Compound, Symmetry, Case, Functional, Result, measured
In3AuSn, Cm, -, GGA-PBE, crystal density 8.362 g/cc; mean NN distance 2.979 Å; a-axis length 6.410 Å; b 3.734 Å; length of lattice vector c 11.14 Å; β angle of the conventional unit cell 100.3 deg, -
SnGe7, P3m1, -, GGA-PBE, atomic volume 25.6 Å³ per atom, -
Fe2CoPt5, P4/mmm, on the lattice of Fe2CoNi5, r²SCAN+rVV10, density of states N(E) averaged over approximately EF ± 0.2 eV 0.648 states/eV per atom; degree of spin polarisation around EF -20.62 %; highest spin moment of any atom 2.868 μB, -
Sc2Ge2Te5, P-3m1, -, r²SCAN+SOC, directionally averaged hole effective mass (harmonic mean) 0.263 m0, -
Na2MgSn, P6_3/mmc, -1.5% biaxial strain in the (0001) plane, GGA-PBEsol, strain perpendicular to the (0001) plane 0.501 %, -
InAlO3, I4/mcm, -, MACE-MPA-0 (machine-learned potential), atomic volume 10.2 Å³ per atom, -
In2PCl, P-6m2, -, rev-vdW-DF2, heat of formation -0.26 eV/atom, -
Ga2AlSb3, I-4m2, -, HSE06@PBE, calculated Eg 1.02 eV, -
B11 TiCu, -, -, GGA-PBEsol, atomic volume 13.8 Å³ per atom, volume 14.22 Å³/atom (diffraction)
InAlSb2, R3m, +1.5% biaxial strain in the (0001) plane, GGA-PBEsol, atomic volume 32.6 Å³ per atom, -
FeCoPtNi, Pmmm, +1.2% biaxial strain in the (010) plane, GGA-PBEsol, atomic volume 12.0 Å³ per atom, -
Pb2ZrHfO6, Pmm2, -, MACE-MPA-0 (machine-learned potential), atomic volume 14.9 Å³ per atom, -
molybdenum sulfide selenide, P-3m1, -1% uniaxial strain along [11-20], PET-MAD-S 1.6+D3(BJ) (machine-learned potential), atomic volume 19.0 Å³ per atom, -
CaMg3H8, Immm, at 6 GPa, GGA-PBE, calculated smallest direct gap 3.241 eV, -
WMoS4, P-6m2, -, rev-vdW-DF2, atomic volume 17.9 Å³ per atom, -
zinc metastannate, R32, "-3.6% biaxial strain in the (0001) plane, other dimensions held", SevenNet-l3i5 (machine-learned potential), E_strain 39.30 meV/atom; ⟨σ∥⟩ (tension positive) -15.97 GPa, -